Computed values

* Al₃Sc₂Y₃O₁₂ garnet, neutral Sc_Y, 80-atom cell: r2SCAN+D3(BJ) calculated widest gap in the density of states around E_F 4.649 eV, calculated ε(lowest unoccupied) − ε(highest occupied) 4.649 eV [experiment: undoped Al3Sc2Y3O12 (garnet, Ia-3d): band gap = 6.0 eV (298 K)]
* ScGa3Al2N6 (space group R3), O substituting for N (site 2 of 4), 1 in 24: HSE06 calculated widest gap in the density of states around E_F 3.507 eV, calculated ε(lowest unoccupied) − ε(highest occupied) 0.000 eV
* CsLaCdTe3 (space group Cmcm), neutral La vacancy, 36-atom cell: HSE06 (remark: doubtful) calculated widest gap in the density of states around E_F 0.759 eV
* Bi₂OS₂ (space group P4/nmm), P_S (1-fold site), 12.5% P: HSE06+D3(BJ) calculated widest gap in the density of states around E_F 1.085 eV, calculated ε(lowest unoccupied) − ε(highest occupied) 0.000 eV [experiment: undoped Bi2OS2 (tetragonal layered, CeOBiS2 type, P4/nmm): band gap = 0.99 eV (powder, diffuse reflectance)]
* tetragonal BaO₂ (space group I4/mmm): DD-r2SCANH calculated widest gap in the density of states around E_F 5.277 eV, calculated ε(lowest unoccupied) − ε(highest occupied) 5.277 eV
* spinel Ga₂ZnO₄, Nb_Zn, 1 in 4: r2SCAN+rVV10 (remark: doubtful: the moment doesn't fit the electron count, so bands are partly filled on this k-mesh) calculated widest gap in the density of states around E_F 2.966 eV, calculated ε(lowest unoccupied) − ε(highest occupied) 0.000 eV
* ZrTl₂Cl₄Br₂ (space group C2/m), S_Br, 1 in 8: HSE06 calculated widest gap in the density of states around E_F 2.034 eV, calculated ε(lowest unoccupied) − ε(highest occupied) 1.684 eV, total magnetization of the cell 1 μB, largest local magnetic moment (spin contribution) 0.679 μB
* NbLaNaKO₅ (space group P4/nmm): HSE12s calculated widest gap in the density of states around E_F 5.294 eV, calculated ε(lowest unoccupied) − ε(highest occupied) 5.294 eV
* PuK₂Cl₆ (space group C2/m), S_Cl (2-fold site), 1 in 24: r²SCAN (remark: doubtful) calculated widest gap in the density of states around E_F 0.647 eV
* MgNaSb (space group P4/nmm): evGW0@r2SCAN calculated widest gap in the density of states around E_F 1.763 eV, calculated ε(lowest unoccupied) − ε(highest occupied) 1.763 eV
* NiMgO₃ (space group R3̄), neutral v_Ni, 40-atom cell: r2SCAN+rVV10 (remark: doubtful: the cell's symmetry or starting geometry may have kept it from a lower structure) calculated widest gap in the density of states around E_F 0.538 eV, calculated ε(lowest unoccupied) − ε(highest occupied) 0.000 eV
* ZrS₂I₂, Cl_I in a sheet, 1 in 12: PBEsol calculated widest gap in the density of states around E_F 1.438 eV, calculated ε(lowest unoccupied) − ε(highest occupied) 1.438 eV
* GaAl2BAs4 (space group R3m): HSE12 calculated widest gap in the density of states around E_F 1.201 eV, calculated ε(lowest unoccupied) − ε(highest occupied) 1.201 eV
* Ba₄SbTe₂Cl (space group I4/mmm), Br_Cl, 1 in 5: HISS calculated widest gap in the density of states around E_F 1.347 eV, calculated ε(lowest unoccupied) − ε(highest occupied) 1.347 eV
* HgTi₂Br₄ (space group C2/m): r²SCAN calculated widest gap in the density of states around E_F 0.297 eV, calculated ε(lowest unoccupied) − ε(highest occupied) 0.297 eV
* GeO2 (space group Ima2), neutral O vacancy (site 2 of 3), 36-atom cell: PBEsol calculated widest gap in the density of states around E_F 3.115 eV, calculated ε(lowest unoccupied) − ε(highest occupied) 3.115 eV [experiment: undoped GeO2 (rutile, P42/mnm): band gap = 4.68 eV]